Benchmark for LiGeTaO5 (P21/c)

Volume
- calculated, r2SCAN+rVV10: 12.65 Å³/atom
- calculated, DFT-r2SCAN: 12.55 Å³/atom
- expt.: 12.50 Å³/atom (173 K, diffraction)